[DFT-r2SCAN] K₃In₃RhO₈ [R3̄m]: magnetic polarization J = 0.052 T
[r2SCAN+rVV10] C₁₈H₂₄CuN₆O₁₀ [P1̄]: magnetic polarization J = 0.023 T
[DFT-r2SCAN] Ti6MoCo5 [Cmmm]: magnetic polarization J = 0.22 T, electron spin polarisation at εF = 61 %
[r2SCAN+U] Rb2VO(P2O7) [P212121]: magnetic polarization J = 0.056 T
[DFT-r2SCAN] CrRhIr2 [Amm2]: magnetic polarization J = 0.12 T, electron spin polarisation at εF = 27 %
[r2SCAN+U] Ag₂CrF₇ [C2/c]: magnetic polarization J = 0.094 T
[DFT-r2SCAN] CsCr₃S₅ [C2/m]: magnetic polarization J = 0.19 T
[r2SCAN+rVV10] K₃CeAc₂Se₆ [C2/m]: magnetic polarization J = 0.029 T
[DFT-r2SCAN] Na₃MnAs₂ [Ibam]: magnetic polarization J = 0.33 T, electron spin polarisation at εF = 100 %
[DFT-r2SCAN] EuOsO₄ [P1̄]: magnetic polarization J = 0.92 T, electron spin polarisation at εF = 82 %
[DFT-r2SCAN] VFe [Pm3̄m]: magnetic polarization J = 0.37 T, electron spin polarisation at εF = 33 %; vs measured: saturation moment per atom 0.49 μB (CuZn type, 0 K, ordered state)
[r2SCAN+rVV10] TlAgIrBr₆ [P312]: magnetic polarization J = 0.038 T, electron spin polarisation at εF = -47 %
[DFT-r2SCAN] Eu₂ZnCoO₂Se₂ [P3m1]: magnetic polarization J = 0.83 T, electron spin polarisation at εF = 100 %
[DFT-r2SCAN] Li₂ScNpS₄ [P2/m]: magnetic polarization J = 0.29 T, electron spin polarisation at εF = 100 %
[DFT-r2SCAN] CeMnNi₄ [F4̄3m]: magnetic polarization J = 0.71 T, electron spin polarisation at εF = -49 %; vs measured: net moment 0.823 μB/atom (at 2 K, by magnetisation measurements)
[r2SCAN+rVV10] YMnB [P4/nmm]: magnetic polarization J = 0.48 T, electron spin polarisation at εF = -10 %
[DFT-r2SCAN] TaCrNi₁₄ [P4/mmm]: magnetic polarization J = 0.38 T, electron spin polarisation at εF = -70 %
[DFT-r2SCAN] CeNpN₃ [Pnma]: magnetic polarization J = 0.32 T, electron spin polarisation at εF = 100 %
[DFT-r2SCAN] CrMn₂Fe [P4/mmm]: magnetic polarization J = 0.94 T, electron spin polarisation at εF = 93 %
[DFT-r2SCAN] V₆Mn₅Ge [Immm]: magnetic polarization J = 0.034 T, electron spin polarisation at εF = 31 %
[DFT-r2SCAN] FeNi₁₄Si [P4/mmm]: magnetic polarization J = 0.80 T, electron spin polarisation at εF = -69 %
[r2SCAN+rVV10] C₁₂H₃₂CuF₂N₄O₄ [P1̄]: magnetic polarization J = 0.028 T
[DFT-r2SCAN] CrAs₃ [Im3̄]: magnetic polarization J = 0.43 T, electron spin polarisation at εF = -86 %
[r2SCAN+U] Na2CoGeO4 [Pc]: magnetic polarization J = 0.33 T